{"formula": "(010) Sr2PdO3 surface", "sg": "Immm, orthorhombic", "case": "4.0 Å thin film", "xc": "HSE06", "computed smallest direct gap [eV]": 2.111}
{"formula": "Ga3Al2As5", "sg": "Imm2", "case": "(100) surface, 6.1 Å film", "xc": "PBE0@PBE", "computed smallest direct gap [eV]": 1.827, "observed": "Al0.40Ga0.60As (alloy, F-43m): band gap = 1.92 eV (film, 296 K, band-edge photoluminescence peak energy, composition by AES)"}
{"formula": "(010) MgZn2O3 surface", "sg": "Imm2, orthorhombic", "case": "14.5 Å thin film", "xc": "HSE06@PBE", "computed smallest direct gap [eV]": 3.370, "observed": "MgZn2O3 (alloy, P63mc): band gap = 3.99 eV (film, optical transmission)"}
{"formula": "(100) ordered Sn0.5Si0.5O2 surface", "sg": "P-421m, tetragonal", "case": "6.8 Å thin film", "xc": "PBE0@PBE", "computed smallest direct gap [eV]": 4.713}
{"formula": "Hf2SSe3", "sg": "Pm", "xc": "LDA", "computed smallest direct gap [eV]": 0.614, "observed": "Hf2SSe3 (alloy, P-3m1): band gap = 1.35 eV (300 K, optical absorption edge)"}
{"formula": "rutile SnO2", "sg": "P42/mnm", "case": "(110) surface, 10.1 Å film", "xc": "HSE06@PBE", "computed smallest direct gap [eV]": 2.262, "observed": "SnO2 (P42/mnm): band gap = 3.5 eV (n-type electrode)"}
{"formula": "GeSi2N4", "sg": "P21/m", "case": "(010) surface, 7.5 Å film", "xc": "HSE06@PBE", "computed smallest direct gap [eV]": 2.184}
{"formula": "(100) InGaAlSb3 surface", "sg": "Imm2, orthorhombic", "case": "8.9 Å thin film", "xc": "HSE06@PBE", "computed smallest direct gap [eV]": 1.165}
{"formula": "(11-20) ordered Mg0.5Zn0.5S0.5Se0.5 surface", "sg": "P3m1, trigonal", "case": "4.0 Å thin film", "xc": "r²SCAN", "computed smallest direct gap [eV]": 3.545}
{"formula": "Mg2CdO3", "sg": "P-3m1, trigonal", "xc": "HSEsol", "computed smallest direct gap [eV]": 3.937}
{"formula": "ZrSiO4", "case": "(110) film, about 9 Å thick, with Se for the outermost O", "xc": "r²SCAN", "computed smallest direct gap [eV]": 2.015}
{"formula": "Sr2PbO4-type Cd2SnO4", "xc": "HSE06@PBE", "computed smallest direct gap [eV]": 1.859}